Calculated properties

KBrF (space group I4/mmm, No. 139) by r2SCAN+rVV10 -> net magnetization 0.00 μB per atom
PdIr5Nb2 (space group P4/mmm, No. 123) by r2SCAN -> net magnetization 0.00 μB per atom
Ni3Mn3La (space group P6_3/mmc, No. 194) by r2SCAN -> net magnetization 0.00 μB per atom
FeCl2·2H2O (space group C2/m) by r2SCAN+rVV10 -> net magnetization 0.00 μB per atom [expt.: saturation moment per atom = 0.4722 μB (in a saturating field, 4 K, static-field magnetization)]
Ti2Sc2B5C (space group P3m1, No. 156) by r2SCAN -> net magnetization 0.00 μB per atom
GaLuTeO6 (space group P312, No. 149) by HSE06 -> net magnetization 0.00 μB per atom
Mn4NaAsTe3 (space group P4mm, No. 99) by r2SCAN+rVV10 -> net magnetization 0.00 μB per atom
CrBe2LiO4 (space group R-3m, No. 166) by r2SCAN+U -> net magnetization 0.00 μB per atom
Ga3AgIr2Th3 (space group P-62m, No. 189) by r2SCAN -> net magnetization 0.00 μB per atom
Nb3Ti3Hf2Ge2 (space group I-4m2, No. 119) by r2SCAN -> net magnetization 0.04 μB per atom
ordered Ti2W0.5Mo0.5Al (space group P4/mmm, No. 123) by r2SCAN -> net magnetization 0.00 μB per atom
Pb2Ag5O6 (space group C2/m, No. 12) by PBEsol -> net magnetization 0.00 μB per atom